Calculated properties

Calculations on K2CuAs (Cmcm) (4.5 GPa) with PBE (remark: doubtful) yield a one-third of the trace of the high-frequency dielectric tensor of 7.024 and an orientationally averaged refractive index in the long-wavelength limit of 2.650. With r2SCAN, we obtain for tetragonal PbTiO3 (P4mm) (-1.2% biaxial strain in the (110) plane) a calculated lowest direct bandgap of 3.087 eV. Calculations on PtTe (R-3m) (-1.2% equibiaxial strain in (10-10)) with rev-vdW-DF2 yield a density of states within about 0.2 eV of the Fermi energy of 0.483 states/eV per atom, an average v_F of 7.970 10⁵ m/s, an elastic strain energy of 1.972 meV per atom and a mean in-plane normal stress in the tension-positive convention of -1.112 GPa. With GW (G0W0 from PBE), we obtain for smithsonite (zinc carbonate) (+1.5% equibiaxial strain in (0001)) a calculated VBM–CBM gap of 6.14 eV. Calculations on In2NP (P-6m2) with PBE+D3(BJ) yield a ρ_calc of 4.697 g cm⁻³, a mean nearest-neighbour distance of 2.296 Å, a lattice parameter along the a axis of 3.977 Å, a cell length c of 7.089 Å and an average In-site bond length (3 nearest neighbors) of 2.296 Å. Calculations on WMo3 (P2/m) with TPSS yield a density of states within about 0.4 eV of the Fermi energy of 0.600 states/eV per atom. Calculations on NaCl-type lutetium monosulfide with PBE+D3(BJ) yield a volume of 18.6 Å³ per atom. Experimentally, LuS (Fm-3m) has a volume of 19.21 Å³/atom (diffraction). Calculations on ordered Zr0.5Ti0.5O2 (Cmmm) (+1% equibiaxial strain in (001)) with PET-OMAD-S (machine-learned potential) yield an elastic strain energy of 2.347 meV per atom and a mean in-plane normal stress in the tension-positive convention of 3.249 GPa.